[r2SCAN] MnP-type PdGe (space group Pnma): lattice constant a = 5.764 Å, lattice constant b = 3.572 Å, lattice constant c = 6.270 Å [expt.: a = 5.782, b = 3.481, c = 6.259 Å (diffraction, on the paper's own axes)]
[PBEsol] orthorhombic Cr7C3: spin moment of Cr = 0.00 μB
[r²SCAN-L] cubic BaF2: TO phonon at Γ = 183 cm⁻¹ [expt.: zone-centre TO phonon = 193 cm⁻¹ (fluorite, 100 K)]
[PBE] Ca2CuO3 (space group Immm): isotropic shear modulus = 60.5 GPa, isotropic Young's modulus = 154 GPa, isotropic Poisson's ratio = 0.269, elastic constant C11 = 172 GPa, elastic constant C12 = 29.7 GPa, elastic constant C13 = 45.9 GPa